Calculated properties

Crystal	Space group	System	Functional	Result	observed
SnGe5C2	R3m	-	PET-OMAD-S (machine-learned potential)	softest optical mode frequency at q = 0 (negative if unstable) 45.50 cm-1	-
NSe2O	P-1	-	PET-OMat-S+D3(BJ) (machine-learned potential)	softest optical mode frequency at q = 0 (negative if unstable) 35.62 cm-1	-
tetragonal palladium oxide	P42/mmc	+2% uniaxial strain along [001]	HSE06	calculated energy gap 0.87 eV	unstrained PdO (P42/mmc): band gap 1.0 eV
Ga5Al2PAs6	R3m	-	PBEsol	heat of formation -0.36 eV per atom	-
bismuth oxytelluride	I4/mmm	-	r2SCAN	unit-cell edge length a 3.989 Å; unit-cell edge length c 12.79 Å; theoretical density 9.426 g/cc; avg. NN distance rNN 2.561 Å	a = 3.98, c = 12.7 Å (tetragonal layered)
Ti6Si2C	P4/mmm	-	HSE06	elastic stiffness constant C33 197.2 GPa; elastic stiffness constant C44 81.34 GPa; Poisson's ratio from the Hill-averaged bulk and shear moduli 0.298; vL (polycrystal) 7.603 km/s; polycrystalline transverse sound velocity 4.076 km/s; Debye characteristic temperature from elastic data 555.6 K	-
sodium copper rhodium chloride Na2CuRhCl6	R3	-	r2SCAN+D3(BJ)	effective mass of electrons 1.74 m_0	-
Ba3SrTa2O9	P-3m1	+2.4% biaxial strain in the (10-10) plane	r2SCAN	strain energy per atom 9.846 meV atom⁻¹; direction-averaged in-plane stress σip (positive for tension) 4.047 GPa	-